DFT results

Crystal & Space group & Case & experimental value & Theory & Remark & Result \\
\hline
Zr$_{4}$SiN$_{5}$ & R$\bar{3}$m & - & - & rMS-RPBEl & - & average volume per atom 11.3 A^3/atom \\
Cs$_{5}$AuO$_{2}$Se & P4/mmm & - & - & r²SCAN & doubtful & harmonic mean of the directional hole effective masses 1.847 mₑ \\
rhombohedral lanthanum aluminium oxide & R$\bar{3}$c & biaxial ε$_{∥}$ = +2%, (10$\bar{1}$0) plane & unstrained LaAlO3 (R-3c): band gap 5.6 eV (single crystal, optical measurement) & CAM-B3LYP & - & calculated band gap 8.63 eV \\
SrLi$_{2}$Cu & Cmcm & - & - & HSE & - & formation energy from the elements -0.01 eV/atom \\
ZrWCoSi$_{2}$ & I$\bar{4}$m2 & biaxial ε$_{∥}$ = +1.5%, (001) plane & - & GGA-PBEsol & - & a 3.788 Å; length of lattice vector c 10.55 Å; density ρ 8.556 g/cm^3; mean distance to the closest neighbouring atom 2.466 Å; shortest bond length from Zr to its first coordination sphere 2.915 Å; d$_{max}$ from Zr to its first coordination shell 2.915 Å \\
CaTiF6 & Fm-3m & +2% biaxial strain in the (001) plane & - & HSE & doubtful & conduction-band effective mass 5.06 mₑ \\
palladium monotelluride & Fm$\bar{3}$m & biaxial ε$_{∥}$ = +1.5%, (001) plane & - & r²SCAN & - & D(E) averaged from about 0.2 eV below to about 0.2 eV above E$_{F}$ 0.592 states/eV per atom; average band velocity magnitude at E$_{F}$ 9.789 10⁵ m/s; strain energy 6.688 meV per atom; mean in-plane stress (negative in compression) 3.161 GPa \\
3R-TaS2 & R3m & +0.5% uniaxial strain along [1-100] & - & r²SCAN+D3(BJ) & - & mean ε$_{trans}$ -0.101 % \\
NbInF3 & Pm-3m & on the lattice of VInF3 & - & r²SCAN & doubtful: a missing or small moment may come from starting with too little spin, or none & optical reflectivity at a wavelength of 589 nm 58.31 %; real refractive index (589 nm) 0.536; 589 nm extinction coefficient 1.668; real refractive index (193 nm) 1.153; 193 nm extinction coefficient 0.606 \\
Ga3Al3Sb2PAs3 & Cm & - & - & GGA-PBEsol & doubtful & conduction-band effective mass 0.23 mₑ \\
Pb$_{3}$CdSSe$_{3}$ & Imm2 & uniaxially strained by +2% along [100], zero transverse strain & - & r²SCAN+rVV10 & - & harmonic mean of the directional hole effective masses 0.254 mₑ; strain energy 3.058 meV per atom; uniaxial stress σ (positive in tension) 1.795 GPa \\
K2MnF4 & I4/mmm & - & - & rSCAN & doubtful: it includes the strain energy of another functional's geometry & formation energy from the elements -3.00 eV/atom \\
Pd$_{5}$ZnBi & P4/mmm & biaxial ε$_{∥}$ = +1%, (001) plane & - & r²SCAN & - & (001) out-of-plane strain -1.373 % \\
Te2AsPCl2 & Cm & - & - & HSE06+D3(BJ) & - & formation energy from the elements -0.25 eV/atom \\
PbPtO3 & Cmcm & - & - & HSE & - & calculated minimum vertical band gap 1.831 eV \\
Ge$_{2}$S$_{3}$H$_{2}$ & R$\bar{3}$ & at 1.5 GPa & - & rev-vdW-DF2 & - & average volume per atom 18.8 A^3/atom \\